1. ordered HgS0.75Te0.25 in I-42m, #121, ordered Fmm2 structure: GGA-PBEsol energy of formation -0.15 eV per atom
2. V2TaMoP4 in P-6m2, #187: revPBE calculated band gap 0.00 eV
3. alpha-PbO in P4/nmm: r2SCAN+D3(BJ) volume 19.8 Å³ per atom [lab value: volume = 19.64 Å³/atom (diffraction)]
4. CdHgZn2S4 in P3m1, #156, (0001)-plane biaxial strain: +2.4%: GGA-PBEsol lowest optical phonon at the zone centre (negative if imaginary) 27.60 cm⁻¹
5. NbRuCoNi in Pmmm, #47: PET-OMat-S (machine-learned potential) (remark: without LO-TO splitting) top optical phonon 246 cm⁻¹
6. InBSb2 in R3m, #160, at p = 2 GPa: r2SCAN meta-GGA (remark: doubtful) density of states within about 0.2 eV of the Fermi level 0.384 states/eV per atom
7. ordered Cd0.5Zn0.5Cl2, 2D form, in-plane εxx = εyy = +2%: PW91 ionization potential 7.99 eV
8. IrMnO4 in Cmmm, #65: RPBE (remark: not the ground state) energy of formation -1.19 eV per atom